HSE06 predicts that YbO (space group Fm-3m) has a calculated lowest direct bandgap of 0.67 eV. When YbO (Fm-3m) is measured, the band gap is 0.25 eV (film, optical absorption).
HSE06 predicts that Ag₂GaBO₄ (space group I4̄) has a calculated lowest direct bandgap of 2.45 eV and a calculated band gap with SOC of 2.03 eV.
r²SCAN gives Mg in an interstitial position in AgTaO₃ (space group R3̄c) (remark: may include the filling of a band) a binding energy (BE) of one additional Mg atom of -0.78 eV and an insertion voltage for a single Mg atom of -0.39 V.
r2SCAN+rVV10 gives Sr3La(CN2)2F5 (space group P1) a magnetic moment per atom of 0.0 μ_B/atom.
G0W0 from r2SCAN gives BeGeN₂ (space group Pna2₁) a quasi-particle gap from single-shot GW of 5.56 eV. As measured, BeGeN2 (Pmc21) has a band gap of 4.9 eV (powder, diffuse reflectance).
r2SCAN, against HSE06's band edges gives Ni in an interstitial position in Al₂CTe (space group I4̄2d) a donor transition level below the conduction band minimum of 0.57 eV and a distance of the deepest charge transition level from the closer band edge of 0.57 eV.
r²SCAN predicts that ThMgPb(0 0 1) surface (space group I4/mmm) has a vacuum work function of 3.1 eV.
r2SCAN+rVV10 predicts that Sr2Ca2P2O (space group I4/mmm) has a shear modulus of 47 GPa and a Young's modulus E of 112 GPa.
r²SCAN gives Nb₃Co₄B₇(1 1 3) surface (space group Cmcm) a DFT-r2SCAN adsorption energy of atomic hydrogen of -0.60 eV, a ΔE_ads(OH) at the r²SCAN level of -1.304 eV and a ΔE(H*) − ΔE(OH*) computed with r2SCAN of 0.70 eV.
r2SCAN+U gives GeV₃O₉ (space group P1̄) a density of 3.48 g/cm³ and a ΔE vs. competing phases of 55 meV per atom.
LDA predicts that rock-salt ZrC has a calculated bandgap of 0.0 eV.
r²SCAN gives KGdW₂O₈ (space group C2/c) an atomic volume of 13 Å^3/atom.
r²SCAN predicts that CsCl-type CoGa(2 2 1) surface has a surface energy σ of 1.8 J/m^2.
r2SCAN+rVV10 predicts that MgRuSb (space group P4/nmm) has an E_form of -0.3 eV per atom.
PBEsol predicts that the (001) surface of Hf11N12 (space group P-1) has a surface energy σ of 1.5 J/m^2.
r²SCAN predicts that In₃AlO₆(112̄3) surface (space group R3̄) has a surface energy σ of 1.4 J/m^2.
HSE06 predicts that wurtzite-derived Mg₂PN₃ has an E_form of -1.0 eV per atom.
r²SCAN predicts that α-BeSO₄ has an elongation of the equilibrium morphology of 1.14, a flatness of the Wulff construction of 1, a Wulff area fraction of the main facet family of 62 %, an area-averaged γ of the equilibrium crystal shape (ECS) of 0.59 J/m^2, a formation energy ΔEf for a 5 nm crystallite of -1.922 eV per atom and a Wadell sphericity of the Wulff polyhedron of 0.901.
r²SCAN gives Er₂InTe(101̄7) surface (space group R3̄m) a surface energy σ of 0.9 J/m^2.
r2SCANh predicts that Rb₄BiAsI₁₀O₃₀ (space group C2) has a magnetic moment per atom of 0.0 μ_B/atom.
r²SCAN predicts that HfZr₄O(3 3 1) surface (space group C2/c) has a vacuum work function of 3.1 eV.
r²SCAN gives Y3Sc (space group P63/mmc) a density of 4.12 g/cm³, a ΔE vs. competing phases of 23 meV per atom, a cohesive energy per atom of 4.07 eV per atom and a D(EF) of 0.86 per eV per atom.
r²SCAN gives Sc₄S₅ (space group I4/m) a magnetic moment per atom of 0.0 μ_B/atom.
r²SCAN predicts that beta-Y₂Si₂O₇ (space group C2/m) has a density of 4.01 g/cm³, a ΔE vs. competing phases of -23 meV per atom and a cohesive energy per atom of 6.91 eV per atom. Measurements on Y2Si2O7 (C2/m) find a density of 4.02 g/cm³ (β, theoretical (X-ray) density).
HSE06 predicts that Cs2SnP2 (space group Ibam) has a calculated bandgap of 2.1 eV.
r²SCAN gives Cu24CrSn3W4S32 (space group I-42m) a bulk modulus B of 83 GPa.
r²SCAN predicts that spinel Ni₂GeO₄ has a shear modulus of 89 GPa and a Young's modulus E of 233 GPa.
an optimally tuned hybrid with spin-orbit coupling gives Ga₂AlN₃ (space group Cmc2₁) a calculated bandgap of 4.6 eV. Experiment gives Ga2AlN3 (alloy, P63mc) a band gap of 4.09 eV (film, photoluminescence peak).
r²SCAN predicts that Fe₂CoAl(1 1 0) surface (space group F4̄3m) (slab: large) has a DFT-r2SCAN adsorption energy of atomic oxygen of -1.266 eV.
r²SCAN gives La₃Mg₄Sn₄ (space group Immm) a magnetic moment per atom of 0.1 μ_B/atom.
r²SCAN predicts that TiPd₃In(1 0 0) surface (space group C2/c) (remark: on (100), with the saddle 0.70 eV below the gas) has a dissociative adsorption barrier of gas-phase H₂O (r2SCAN) of 0.00 eV.
r²SCAN predicts that Li₂TiN₂ (space group P3̄m1) has a magnetic moment per atom of 0.0 μ_B/atom.